Calculated properties

Task: estimate the WC result for the In-La-Ag compound InLaAg₂ [No. 225] (remark: without LO-TO splitting).
Answer: maximum zone-center phonon frequency (no LO-TO splitting) 138 cm⁻¹

Q: What does GFN1-xTB (tight binding) give for the titanium oxide Ti₃O [No. 167] (remark: without LO-TO splitting)?
A: The maximum zone-center phonon frequency (no LO-TO splitting) is 307 cm⁻¹.

Task: estimate the PET-MAD-S 1.6+D3(BJ) (machine-learned potential) result for O2 S1 [No. 19] (remark: without LO-TO splitting).
Answer: maximum zone-center phonon frequency (no LO-TO splitting) 1323 cm⁻¹
Measurements on O2 S1 (Aea2) find a highest zone-centre phonon of 1322 cm⁻¹ (infrared absorption).

Task: estimate the PET-OMat-S (machine-learned potential) result for Cd1 Pb1 Se1 Te1 [No. 156] (remark: without LO-TO splitting).
Answer: maximum zone-center phonon frequency (no LO-TO splitting) 146 cm⁻¹

Task: estimate the r2SCAN result for Ba1 F2 Mg1 S1 [No. 99] (remark: without LO-TO splitting).
Answer: maximum zone-center phonon frequency (no LO-TO splitting) 322 cm⁻¹

Task: estimate the WC result for As1 B4 P2 Sb1 [No. 156] (remark: without LO-TO splitting).
Answer: maximum zone-center phonon frequency (no LO-TO splitting) 782 cm⁻¹

Task: estimate the PET-OMat-S (machine-learned potential) result for Ga4 Sb2 Sn1 Te1 [No. 121] (under 4 GPa pressure) (remark: without LO-TO splitting).
Answer: maximum zone-center phonon frequency (no LO-TO splitting) 246 cm⁻¹

Q: What does r2SCAN give for the silver mercury indium telluride Ag₃Hg₂In₃Te₈ [No. 81] (remark: without LO-TO splitting)?
A: The maximum zone-center phonon frequency (no LO-TO splitting) is 169 cm⁻¹.

Q: What does BEEF-vdW give for VIr2Rh [P4/mmm] (remark: without LO-TO splitting)?
A: The maximum zone-center phonon frequency (no LO-TO splitting) is 216 cm⁻¹.

Q: What does r2SCAN+rVV10 give for GeHgSe2 [R3m] (remark: without LO-TO splitting)?
A: The maximum zone-center phonon frequency (no LO-TO splitting) is 240 cm⁻¹.

Q: What does PBEsol give for B2 Ba1 Mg1 S6 Sr1 [No. 8] (under biaxial strain of +1% in the (100) plane) (remark: without LO-TO splitting)?
A: The maximum zone-center phonon frequency (no LO-TO splitting) is 855 cm⁻¹.

Task: estimate the r2SCAN result for the gold tin antimonide Au₂SnSb [No. 166] (under biaxial strain of +0.75% in the (112̄0) plane) (remark: without LO-TO splitting).
Answer: maximum zone-center phonon frequency (no LO-TO splitting) 116 cm⁻¹

Task: estimate the r2SCAN result for the Mg-Ag-Cu compound MgAg₂Cu [No. 139] (under biaxial strain of -2.4% in the (110) plane) (remark: without LO-TO splitting).
Answer: maximum zone-center phonon frequency (no LO-TO splitting) 274 cm⁻¹

Task: estimate the r2SCAN result for the Hf-Co-Al compound Hf₄CoAl [No. 97] (remark: without LO-TO splitting).
Answer: maximum zone-center phonon frequency (no LO-TO splitting) 348 cm⁻¹

Task: estimate the PET-OMat-S (machine-learned potential) result for the Sr-Ca-Cu compound SrCa₂Cu [No. 99] (remark: without LO-TO splitting).
Answer: maximum zone-center phonon frequency (no LO-TO splitting) 154 cm⁻¹

Q: What does HSE06 give for the Ti-Pt-Hg compound TiPtHg [No. 129] (+1.2% shear, axes [100] and [001]) (remark: without LO-TO splitting)?
A: The maximum zone-center phonon frequency (no LO-TO splitting) is 266 cm⁻¹.

Q: What does PET-OMAD-S (machine-learned potential) give for the mercury gallium sulfide HgGaS₂ [No. 140] (in the InGaS₂ lattice) (remark: without LO-TO splitting)?
A: The maximum zone-center phonon frequency (no LO-TO splitting) is 342 cm⁻¹.

Q: What does PBEsol give for BaMg2O3 [Immm] (remark: without LO-TO splitting)?
A: The maximum zone-center phonon frequency (no LO-TO splitting) is 514 cm⁻¹.

Q: What does PBEsol give for the Cr-Rh compound Cr₂Rh [No. 227] (remark: without LO-TO splitting)?
A: The maximum zone-center phonon frequency (no LO-TO splitting) is 293 cm⁻¹.

Task: estimate the HSE06+D3 result for Br1 O1 Sr1 [No. 12] (under 3 GPa pressure) (remark: without LO-TO splitting).
Answer: maximum zone-center phonon frequency (no LO-TO splitting) 908 cm⁻¹

Task: estimate the HSE06 result for the Y-Rh-Al compound YRh₃Al₂ [No. 191] (remark: without LO-TO splitting).
Answer: maximum zone-center phonon frequency (no LO-TO splitting) 418 cm⁻¹

Task: estimate the MACE-MPA-0 (machine-learned potential) result for the hafnium titanium oxide Hf₂Ti₂O [No. 164] (remark: without LO-TO splitting).
Answer: maximum zone-center phonon frequency (no LO-TO splitting) 327 cm⁻¹

Task: estimate the LDA result for B2 PdIn (+0.8% strain applied along the [110] axis) (remark: without LO-TO splitting).
Answer: maximum zone-center phonon frequency (no LO-TO splitting) 152 cm⁻¹

Q: What does LDA give for the cesium thallium oxide CsTlO₂ [No. 166] (under biaxial strain of -0.75% in the (0001) plane) (remark: without LO-TO splitting)?
A: The maximum zone-center phonon frequency (no LO-TO splitting) is 421 cm⁻¹.